Computed values

| Formula | Symmetry | Case | Theory | Remark | Result | experimental value |
|---|---|---|---|---|---|---|
| As3Fe4In4O20PTh8 | P4mm, no. 99 | double counting: following, bands: r2scan, kelvin: 600 | r2SCAN+DMFT at 600 K, paramagnetic | - | paramagnet's gap by DMFT 0.0 eV; lasting local moment by DMFT 2.00 μB; instantaneous local moment by DMFT 2.55 μB | - |
| MnO | P63/mmc | - | r2SCAN+U | - | theoretical band gap 2.10 eV | MnO (Fm-3m): band gap = 3.6 eV |
| Ge2P4Si | I-42m, no. 121 | - | r2SCAN+rVV10 | - | density 3.55 g/cm³; cohesive energy 3.92 eV/atom; states at Fermi level 0.013 per eV per atom | - |
| Mg5Ru8Sb3 | Pm-3m, no. 221 | spin-restricted | r2SCAN+rVV10 | - | volume 15.1 Å³/atom | - |
| Ag2Cs4PS8V | P1, no. 1 | - | DFT-r2SCAN | - | bulk modulus 15 GPa | - |
| BSc9 | R-3m, no. 166 | - | DFT-r2SCAN | - | formation energy -0.01 eV/atom | - |
| N2O7Si | P-1, no. 2 | - | r2SCAN+rVV10 | the magnetic order is undecided | largest atomic moment 0.56 μB; magnetisation 0.00 T; lead of parallel spins over the best other order -9 meV per magnetic atom | - |
| wurtzite BeO | P63mc | - | DFT-r2SCAN | - | magnetic moment 0.00 μB/atom | - |
| nickel diselenide | Pnma, no. 62 | - | r2SCAN+rVV10 | - | magnetic moment 0.00 μB/atom | - |
| hexaboron monoxide | R-3m, no. 166 | - | DFT-HSE06 | - | theoretical band gap 2.80 eV | - |
| SiAs2Se5 | P-1 | - | DFT-r2SCAN | - | volume 29.1 Å³/atom | - |
| Mg2N4SiZn2 | Cmc21, no. 36 | - | DFT-r2SCAN | - | volume 11.4 Å³/atom | - |
| ScRuMoO6 | P-421m | - | DFT-r2SCAN | - | formation energy -2.27 eV/atom | - |
| H3NiPd11Tl4 | P4/mmm, no. 123 | - | DFT-r2SCAN | - | density 12.69 g/cm³; energy above competing phases 39 meV/atom; cohesive energy 3.65 eV/atom; states at Fermi level 0.20 per eV per atom | - |
| GePt5 | C2/m, no. 12 | (110) face | DFT-r2SCAN | - | surface energy 1.52 J/m2 | - |
| aluminum(I) fluoride | P3, no. 143 | - | DFT-r2SCAN | - | formation energy -2.53 eV/atom | - |
| GaMgN3Zr | R3m, no. 160 | - | DFT-r2SCAN | - | density 5.43 g/cm³; energy above competing phases 93 meV/atom; cohesive energy 5.30 eV/atom | - |
| epsilon-diiron trioxide | - | - | r2SCAN+U+rVV10 | - | volume 10.6 Å³/atom | volume = 10.56 Å³/atom (diffraction) |
| Ga5C | P2/m | - | DFT-r2SCAN | - | magnetic moment 0.00 μB/atom | - |
| HfV2 | I41/amd | - | DFT-r2SCAN | - | magnetic moment 0.00 μB/atom | - |
| SbO2 | R3m | (0001) surface | DFT-r2SCAN | may be polar | surface energy 0.52 J/m2 | - |
| WMoO4 | Cmmm | - | r2SCAN+U | - | shear modulus 100 GPa; Young's modulus 261 GPa | - |
| Pt2ZrSe4 | P21/m | - | r2SCAN+rVV10 | - | theoretical band gap 0.00 eV | - |
| C6O3N6 | P21 | - | HSE06+D3 | - | magnetic moment 0.00 μB/atom | - |